Calculated properties

Task: estimate the HSE06 hybrid DFT result for Co3UScGe [P6_3mc].
Answer: theoretical Eg 0.0 eV

Q: What does HSE06 hybrid DFT give for Al3AgTa2 [P6_3/mmc]?
A: The theoretical Eg is 0.0 eV.

Q: What does HSE06 hybrid DFT give for In2Pt3CuCe4 [Amm2]?
A: The theoretical Eg is 0.0 eV.

Task: estimate the DFT (PBEsol) result for the NiTiHfSi2 (100) surface [I-4m2] (5.7-Å-thick slab).
Answer: theoretical Eg 0.0 eV

Q: What does HSEsol give for a two-dimensional (2D) nanosheet of Mn2MgO8 [P-3m1] (2-layer-thick film)?
A: The theoretical Eg is 2.9 eV.

Task: estimate the PBEsol+DMFT result for Zn3TiSc2 [P4/mmm].
Answer: theoretical Eg 0.0 eV

Task: estimate the HSEsol result for Al4GaAsSb4 [Imm2].
Answer: theoretical Eg 1.2 eV

Q: What does HSE06 hybrid DFT give for the (110) surface of Sc5Ag4In [P4/mmm] (7.2 Å film)?
A: The theoretical Eg is 0.0 eV.

Task: estimate the DFT (PBEsol) result for the (001) surface of Ti8In [I4/mmm] (3.9 Å film).
Answer: theoretical Eg 0.0 eV

Q: What does HSE12s give for the Pd3MoHf4 (110) surface [P4/mmm] (4.6-Å-thick slab)?
A: The theoretical Eg is 0.0 eV.

Task: estimate the r2SCAN+D3(BJ) result for InS [Cmcm].
Answer: theoretical Eg 1.1 eV
Experiment gives InS (orthorhombic, Pnnm) a band gap of 2.07 eV (4.2 K).

Task: estimate the HSE06 hybrid DFT result for Ag3RhCa4 [R-3m].
Answer: theoretical Eg 0.0 eV

Q: What does HSE06 hybrid DFT give for the GaTi4C2As (11-20) surface [P-6m2] (4.6-Å-thick slab)?
A: The theoretical Eg is 0.0 eV.

Task: estimate the HSE06 hybrid DFT result for the (11-20) surface of Hf2PbC [P63/mmc] (8.3 Å film).
Answer: theoretical Eg 0.0 eV

Task: estimate the MS1 result for the TaSi2C3 (100) surface [I-4m2] (7.9-Å-thick slab).
Answer: theoretical Eg 0.0 eV

Task: estimate the HSE06 hybrid DFT result for TaZn2N3 [C2/m].
Answer: theoretical Eg 2.0 eV
Experimentally, TaZn2N3 (alloy, P63mc) has a band gap of 2.4 eV (film, UV-Vis absorption).

Task: estimate the DFT (PBEsol) result for Ru2SrSiP [I4mm].
Answer: theoretical Eg 0.0 eV

Q: What does HSE06 hybrid DFT give for Co5Pd2 [C2/m]?
A: The theoretical Eg is 0.0 eV.

Q: What does HISS give for BiMnSe3 [P21/m]?
A: The theoretical Eg is 0.0 eV.

Task: estimate the HSE06 hybrid DFT result for a film, in (100) orientation, of CoZr2Sc (around 9 Å in thickness, indices relative to the ordered structure's axes, outermost Co exchanged for Ir).
Answer: theoretical Eg 0.0 eV

Task: estimate the HSE06 hybrid DFT result for the NbNaKOF5 (100) surface [P4/nmm] (11.9-Å-thick slab).
Answer: theoretical Eg 6.0 eV

Task: estimate the DFT-LDA result for ordered Zn0.25Hg0.75S [P6_3mc] (remark: doubtful: the gap is so narrow that the bands may be crossed or inverted).
Answer: theoretical Eg 0.1 eV

Task: estimate the DD-RSH-CAM result for Lu2SiGeO7 [Cm].
Answer: theoretical Eg 8.0 eV

Q: What does TASK give for Rb2TeBr6 [I4/m]?
A: The theoretical Eg is 3.0 eV.
Experimentally, Rb2TeBr6 (Fm-3m) has an optical gap of 2.07 eV (powder, UV-visible absorption edge).

Task: estimate the HISS result for Au6PdCo2 [C2/m].
Answer: theoretical Eg 0.0 eV

Task: estimate the HSE06 hybrid DFT result for a (100) film of BaAu3Ge (about 12 Å thick (on the ordered crystal's own axes), with Cu for the outermost Au).
Answer: theoretical Eg 0.0 eV

Task: estimate the HSE03 result for the (110) surface of Co2Hf3Si4 [C2/m] (14.2 Å film).
Answer: theoretical Eg 0.0 eV

Task: estimate the HSE06 hybrid DFT result for EuHBr [P4/nmm].
Answer: theoretical Eg 2.0 eV

Task: estimate the HSE06 hybrid DFT result for the PdHf2Ge2 (100) surface [P4/mbm] (13.1-Å-thick slab).
Answer: theoretical Eg 0.0 eV

Q: What does HSE06 hybrid DFT give for the Au2ScYGe2 (11-20) surface [P3m1] (6.5-Å-thick slab)?
A: The theoretical Eg is 0.0 eV.

Task: estimate the HSE06 hybrid DFT result for the AlCuNi (010) surface [Cmcm] (5.9-Å-thick slab).
Answer: theoretical Eg 0.0 eV

Task: estimate the HSE06 hybrid DFT result for the BiCuSr (11-20) surface [P-6m2] (13.6-Å-thick slab) (remark: doubtful).
Answer: theoretical Eg 0.3 eV